First-principles data

According to BEEF-vdW, UFe4C4 (I4/m) has a magnetic moment per atom of 0.48 μB per atom.
At the LDA level, C15 PuNi2 (Fd-3m) shows a magnetic moment per atom of 1.66 μB per atom.
According to PBE+U, Ba5Cr2V3O14 (P1) has a magnetic moment per atom of 0.21 μB per atom.
According to AM05, CoNi3Al2 (Pmmm) (spins 120° spiral) has a magnetic moment per atom of 0.00 μB per atom.
According to r²SCAN, Y5CoHg4 (P4/mmm) (at 2 GPa) (remark: doubtful) has a magnetic moment per atom of 0.07 μB per atom.
According to r²SCAN, EuNiSnGe2 (I4mm) has a magnetic moment per atom of 1.37 μB per atom.
According to r2SCAN+rVV10, LuFeC2 (P4/nmm) has a magnetic moment per atom of 0.45 μB per atom.
At the PBEsol level, CuFeBr2I2 (P1) (-1% equibiaxial strain in (001)) shows a magnetic moment per atom of 0.00 μB per atom.
At the LDA level, fct CoPt (-0.75% equibiaxial strain in (001)) shows a magnetic moment per atom of 1.02 μB per atom. When unstrained CoPt (P4/mmm) is measured, the net moment is 1.2 μB/atom.
According to SOGGA, EuCa6 (R-3) has a magnetic moment per atom of 1.08 μB per atom.
At the r²SCAN level, Co3Pb2Al (I4/mmm) shows a magnetic moment per atom of 0.42 μB per atom.
According to r²SCAN, TaTiMn4B2 (Amm2) (uniaxial strain ε = +2.4% along [100]) (remark: doubtful) has a magnetic moment per atom of 1.12 μB per atom.